We ran r²SCAN on tetragonal La3Co2N4 (lanthanum cobalt nitride) (I4/mmm) and found that its cell volume per atom is 16.6 A^3/atom.

When cubic Pd6Tl2B (palladium thallium boride) (Fm-3m) is calculated with PBE, the cell volume per atom is 16.1 A^3/atom.

When tetragonal BaNd2CuO5 (barium neodymium copper oxide) (P4/mbm) is calculated with r²SCAN, the cell volume per atom is 14.6 A^3/atom. As measured, it has a volume of 14.52 Å³/atom (diffraction).

We ran PBE0 on rhombohedral LiMgF3 (lithium magnesium fluoride) (R-3) and found that its cell volume per atom is 10.2 A^3/atom.